Calculated properties

Q: What does HSE06 hybrid DFT give for Cu3SbSe4 [I-42m] (-2.25% biaxial strain in the (110) plane, other dimensions held)?
A: The computed band gap is 0.00 eV.
When unstrained Cu3SbSe4 (I-42m) is measured, the band gap is 0.3 eV (polycrystal, Goldsmid-Sharp thermal gap from the measured Seebeck maximum).